{"compound": "rhombohedral LiBi2SbO6", "space_group": "R3, no. 146", "method": "HSE06", "calculated band gap [eV]": 4.5}
{"compound": "tetragonal Y2Ag2Sn", "space_group": "P4/mbm, no. 127", "method": "a learned potential, Reuss's bound at 300 K, on a structure that the potential relaxed and DFT didn't", "Reuss bulk modulus at 300 K by a learned potential [GPa]": 74.7}
{"compound": "ThBi2Te", "space_group": "Cmcm", "method": "rev-vdW-DF2", "formation energy [eV per atom]": -0.7}
{"compound": "tetragonal thorium oxide sulfide (ThOS)", "space_group": "P4/nmm, no. 129", "method": "HSE06", "calculated band gap [eV]": 2.0, "measured": "band gap = 2.22 eV (single crystal, single-crystal optical absorption)"}